Sc3Rh (space group Pnma) by WC -> calculated band gap 0.0 eV [observed: Sc3Rh (phase not stated): band gap 0 eV (a metal, no gap)]
Sc<sub>3</sub>Pd<sub>7</sub>(100) surface (space group C2/m), t<sub>film</sub> = 7.0 Å by DFT-r2SCAN -> calculated band gap 0.0 eV
CaZn<sub>3</sub>Ge<sub>2</sub>(100) surface (space group C2/m), t<sub>film</sub> = 7.2 Å by HSE12s -> calculated band gap 0.0 eV
GeS<sub>2</sub> (space group P4<sub>2</sub>/nmc) by DFT (LDA) -> calculated band gap 0.9 eV [observed: GeS2 (phase not stated): band gap 3.4 eV]
TaMoNiAl(110) surface (space group F-43m), t<sub>film</sub> = 10.8 Å by HISS -> calculated band gap 0.0 eV
InP (space group P4<sub>2</sub>/mnm) by DFT-HSE06 -> calculated band gap 1.5 eV [observed: InP (zincblende, F-43m): band gap 1.42 eV (0 K)]
Y2PtIn (space group P4/mmm) by HISS -> calculated band gap 0.0 eV
SrPb4Se4S (space group Immm) by DFT-HSE06 -> calculated band gap 1.4 eV
Cu<sub>3</sub>Nb<sub>2</sub>O<sub>8</sub> (space group P-1) by DFT-HSE06 (remark: not the ground state) -> calculated band gap 2.9 eV [observed: Cu3Nb2O8 (P-1): band gap 2.5 eV (film, 145 nm, 295 K, UV-vis absorption edge)]
Sr3V2O8 (space group R-3m) by DD-r²SCANH -> calculated band gap 6.6 eV [observed: optical gap 3.75 eV (powder, diffuse reflectance edge)]
CdHgTe2 (space group Pnma), (001) surface, 12.0 Å film by DFT-r2SCAN -> calculated band gap 1.2 eV
TiMoSi<sub>4</sub>(001) surface (space group C2/m), t<sub>film</sub> = 7.1 Å by DFT-HSE06 -> calculated band gap 0.0 eV
Y<sub>2</sub>ScAlO<sub>6</sub>(11-20) surface (space group R-3), t<sub>film</sub> = 5.5 Å by DFT-HSE06 -> calculated band gap 5.0 eV
Ca<sub>2</sub>AgAuAs<sub>2</sub> (space group P-6m2) by HSE12s -> calculated band gap 0.0 eV
Nb<sub>5</sub>VW<sub>4</sub> (space group P4/mmm) by rev-vdW-DF2 -> calculated band gap 0.0 eV
ordered In<sub>0.5</sub>Ga<sub>0.5</sub>Se (space group C2/m) by HSE12 -> calculated band gap 1.8 eV
Ta<sub>2</sub>NbSi<sub>2</sub>(100) surface (space group P4/mbm), t<sub>film</sub> = 13.4 Å by DFT-r2SCAN -> calculated band gap 0.0 eV
LaRhPdSbAs(100) surface (space group P4/nmm), t<sub>film</sub> = 17.9 Å by DFT-HSE06 -> calculated band gap 0.0 eV
Ruddlesden-Popper Ba<sub>2</sub>ZrO<sub>4</sub>(100) surface (space group I4/mmm), t<sub>film</sub> = 10.4 Å by SOGGA -> calculated band gap 2.6 eV
delta′-Ti<sub>2</sub>N(101) surface, t<sub>film</sub> = 3.7 Å by HISS -> calculated band gap 0.0 eV
MgNiO<sub>3</sub> (space group Pnma) by HSEsol -> calculated band gap 1.1 eV
ordered LaSe<sub>0.5</sub>S<sub>1.5</sub> (space group Imm2) by r²SCAN+D4 -> calculated band gap 1.8 eV
Co4NiPtAl6 (space group C2/m) by r²SCAN+rVV10 -> calculated band gap 0.0 eV
Rb<sub>2</sub>AgRhCl<sub>6</sub>, (10-10)-cut slab, approximately 12 Å thick, indexed in the ordered unit cell, with Na on the outermost Rb sites by DFT-HSE06 -> calculated band gap 2.9 eV
Pb<sub>2</sub>CdSeTe<sub>2</sub> (space group C2/m) by TPSS -> calculated band gap 0.3 eV
MgBeSe<sub>2</sub>(010) surface (space group Cm), t<sub>film</sub> = 9.6 Å by r²SCAN+D3(BJ)-ATM -> calculated band gap 3.2 eV
ordered Mg<sub>0.5</sub>Zn<sub>0.25</sub>Cd<sub>0.25</sub>Te<sub>0.125</sub>S<sub>0.125</sub>Se<sub>0.75</sub> (space group Cm) by DFT-HSE06 -> calculated band gap 2.1 eV
SrPdCuGe2 (space group I-4m2), (100) surface, 8.6 Å film by DFT-r2SCAN -> calculated band gap 0.0 eV
ordered In<sub>0.2</sub>Al<sub>0.8</sub>As<sub>0.6</sub>Sb<sub>0.4</sub> (space group Imm2) by DFT-PBEsol -> calculated band gap 0.8 eV
Ta<sub>3</sub>Al, (010)-cut slab, approximately 10 Å thick, indexed in the ordered unit cell, with In on the outermost Al sites by DFT-HSE06 -> calculated band gap 0.0 eV
Cs2TlRuF6 (space group Fm-3m) by r²SCAN+D3(BJ)-ATM (remark: doubtful: the run may have ended in a false, metastable or unconverged electronic or spin state) -> calculated band gap 0.0 eV
orthorhombic CsMnO<sub>4</sub> (space group Pnma) by DFT-HSE06 -> calculated band gap 3.7 eV